DFT results

Within HSE06+D3(BJ), RuNO2F6 (space group Cmmm) (P = 6 GPa) is found to have an atomic volume of 11.2 Å3/atom.

Within DFT (PBEsol), AgZnSO4F (space group C2/c) is found to have an atomic volume of 12.0 Å3/atom.

VFeB2 (space group Amm2) (P = 10 GPa) was studied in DFT (r2SCAN), where its atomic volume equals 8.3 Å3/atom.

Within r²SCAN+SOC, InGa2AlP4 (space group I-42m) is found to have an atomic volume of 21.6 Å3/atom.

Within SCAN, TiAgAl5 (space group P4/mmm) is found to have an atomic volume of 16.7 Å3/atom.

Cs2TaNbO6 (space group R3m) was studied in PET-OMAD-S (machine-learned potential), where its atomic volume equals 14.4 Å3/atom.

Within rSCAN, K2HfH6 (space group P-62m) (+0.5% equibiaxial strain in (0001)) is found to have an atomic volume of 12.4 Å3/atom.

CaF2 (space group Fm-3m) (started as fluorite) was studied in DFT (r2SCAN), where its atomic volume equals 13.5 Å3/atom. In experiments on it, the volume is 13.59 Å³/atom (diffraction).

Within TM, Y3AlN (space group Pm-3m) is found to have an atomic volume of 21.4 Å3/atom.

In3Te2S2 (space group C2/m) was studied in DFT (r2SCAN), where its atomic volume equals 26.8 Å3/atom.

Within DFT (PBEsol), CsAuTeSe2 (space group C2/c) is found to have an atomic volume of 31.8 Å3/atom.

Within N12, BeOsSi (space group I4mm) is found to have an atomic volume of 11.2 Å3/atom.

BeZnS2 (space group R3m) (-0.8% biaxial strain in the (0001) plane) was studied in r²SCAN-L, where its atomic volume equals 16.8 Å3/atom.

Cd2BeS2Te (space group I-4m2) was studied in hybrid DFT (HSE06), where its atomic volume equals 24.0 Å3/atom.

TaGa (space group Cmcm) was studied in hybrid DFT (HSE06), where its atomic volume equals 16.2 Å3/atom.

HfTi3C2N2 (space group I4/mmm) was studied in DFT (PBEsol), where its atomic volume equals 10.2 Å3/atom.